zircon (ZrSiO$_{4}$) by DFT-r2SCAN => cell volume per atom 11.0 Å³/atom [lab value: volume = 10.86 Å³/atom (diffraction)]
Li2S (Immm), under +3.6% of biaxial strain in the (110) plane by DFT-PBE => computed largest energy gap near the Fermi level 3.288 eV, computed energy gap between occupied and unoccupied states 3.288 eV
(11$\bar{2}$0)-oriented rhombohedral K$_{5}$Cl$_{4}$Br surface (R$\bar{3}$m), 6.8 Å thick by PET-OMat-S+D3(BJ) (machine-learned potential) => surface energy σ 0.36 J/m^2
cubic Rh (Fm$\bar{3}$m) by DFT-PBE => D(E) averaged from about 0.4 eV below to about 0.4 eV above E$_{F}$ 1.345 states/eV per atom